First-principles data

DFT-PBE predicts that Cl substituting for S (site 1 of 4) in W3S4Se2 (Cm) (12.5% Cl) has a theoretical largest eigenvalue gap in the neighborhood of the Fermi level of 0.833 eV and a theoretical gap between the highest occupied and lowest unoccupied levels of 0.000 eV.
optB88-vdW gives a C atom occupying a N lattice site (CN) (site 1 of 2) in hexagonal BN (No. 187) (1/24 substitution) a cell spin magnetic moment of 1 Bohr magnetons and a largest atomic spin magnetic moment of 0.278 Bohr magnetons.
DFT-PBEsol predicts that an In atom occupying a Si lattice site (InSi) in trigonal ZnSiN$_2$ (No. 156) (-0.75% biaxial strain in the (0001) plane (indexed on the ordered cell), 25% In doping) has a cell parameter a of 3.021 angstrom, a c-axis length of 5.371 angstrom, an average of the 4 shortest interatomic distances from the doping site of 2.094 angstrom and a volumetric strain based on volume per atom of 2.724 %.
DFT-HSE06 predicts that MgO(001) surface (6.4 Å slab) has a VBM depth below vacuum of 6.34 eV. When MgO (Fm-3m) is measured, the ionisation energy is 6.7 eV (MIES).
rev-vdW-DF2 gives a neutral Te interstitial (Te$_{i}$) in hexagonal TaWTe$_4$ (No. 187) (simulation box of 24 atoms) a density of states N(E) averaged over approximately E$_F$ ± 0.4 eV of 0.273 states/eV per atom.
DFT-PBEsol predicts that hexagonal K$_2$Be$_2$AsP (No. 187) has a theoretical largest eigenvalue gap in the neighborhood of the Fermi level of 0.784 eV and a theoretical gap between the highest occupied and lowest unoccupied levels of 0.784 eV.
DFT-PBEsol predicts that a neutral vacancy on the Al sublattice (VAl) (site 1 of 3) in monoclinic Al$_3$GaO$_6$ (No. 8) (30-atom supercell, referenced to the pure elements) has a formation energy of 12.76 eV.
DFT-PBEsol gives a neutral vacancy on the Hf sublattice (VHf) in a sheet of HfTi$_2$Se$_6$ (simulation box of 36 atoms) a distance between the outermost atomic planes of 3.145 angstrom, an average displacement of first-nearest-neighbor atoms away from the defect site of -0.065 angstrom and a max. displacement of host atoms of 0.086 angstrom.
PBE+D3(BJ) predicts that a sheet of rhombohedral Sb$_2$Te$_3$ (No. 166) (layer count 2) has a nearest-neighbor distance averaged over all atoms of 3.030 angstrom, a distance between the outermost atomic planes of 17.32 angstrom and a mean layer spacing of 9.954 angstrom.
DFT-PBEsol predicts that a neutral vacancy on the Ti sublattice (VTi) (site 2 of 2) in tetragonal HfZrTi$_2$N$_4$ (No. 119) (simulation box of 32 atoms) has a density of states N(E) averaged over approximately E$_F$ ± 0.4 eV of 0.357 states/eV per atom.
PET-OMAD-S (machine-learned potential) gives orthorhombic Ga$_2$AlAs$_3$(010) surface (No. 44) (18.3 Å slab) a surface formation energy of 0.63 J/m².
HSEsol predicts that rhombohedral Pb$_2$TeS(11$\bar{2}$0) surface (No. 166) (8.7 Å slab) has an electron affinity of 3.53 eV.
MACE-MPA-0 (machine-learned potential) gives rhombohedral WMo$_3$(0001) surface (No. 166) (4.6 Å slab) a surface formation energy of 3.25 J/m².
optB88-vdW predicts that monoclinic Y$_6$Sc$_4$InGaN$_{12}$ (No. 12) has a reciprocal of the direction-averaged inverse hole effective mass of 0.424 m_0.
B3LYP gives a neutral K interstitial (K$_{i}$) in KCl (simulation box of 32 atoms) a theoretical gap between the highest occupied and lowest unoccupied levels of 0.000 eV and a largest atomic spin magnetic moment of 0.007 Bohr magnetons.
DFT-PBE gives a neutral As vacancy (next to 2 Al and 2 Ga) in GaAl2AsSb2 (Pm) (24-atom cell) an average displacement of first-nearest-neighbor atoms away from the defect site of -0.216 angstrom and a max. displacement of host atoms of 0.663 angstrom.
DFT-r2SCAN gives a Ni atom occupying a Pd lattice site (NiPd) (site 2 of 3) in rhombohedral Y$_3$Pd$_4$ (No. 148) (1/16 substitution) a cell parameter a of 13.21 angstrom, a c-axis length of 5.700 angstrom, an average of the 8 shortest interatomic distances from the doping site of 2.883 angstrom and a volumetric strain based on volume per atom of -0.568 %.
HSE06@PBE predicts that monoclinic WMoSe$_4$ (No. 12) has a theoretical energy band gap of 1.24 eV. As measured, Mo0.5W0.5Se2 (monolayer, P63/mmc) has an optical gap of 1.57 eV (monolayer, 300 K, photoluminescence).
HSEsol gives monoclinic HfTiO$_4$(100) surface (No. 5) (4.9 Å slab) a theoretical energy band gap of 5.52 eV. When HfTiO4 (orthorhombic, Pbcn) is measured, the optical gap is 3.42 eV (film, as deposited, indirect allowed transition, XPS Hf:Ti 0.48:0.52, optical absorption).
DFT-PBEsol gives a Zn atom occupying a Si lattice site (ZnSi) (10-fold site) in rhombohedral CoNiSi$_4$ (No. 166) (1/16 substitution) a substitution energy E$_{sub}$ of 1.05 eV.
AM05 gives monoclinic Bi$_4$P$_4$Te$_3$S$_3$ (No. 10) a volume per atom of 25.5 Å³/atom.
PET-OMat-S (machine-learned potential) predicts that hexagonal Pb$_2$Si$_3$Ge (No. 187) has an E$_{form}$ of 0.35 eV per atom.
DFT-PBE gives monoclinic ZrTiO$_4$(100) surface (No. 12) (10.3 Å slab) a theoretical energy band gap of 1.96 eV. In the lab, bulk ZrTiO4 (alloy, Pbcn) shows a band gap of 3.65 eV (diffuse reflectance at room temperature).
DFT-PBEsol gives β-SiC(110) surface (H-terminated 9.2 Å slab) a distance between the slab's top and bottom atomic planes, not counting H of 7.678 angstrom and a shortest distance between non-H atoms of 1.868 angstrom.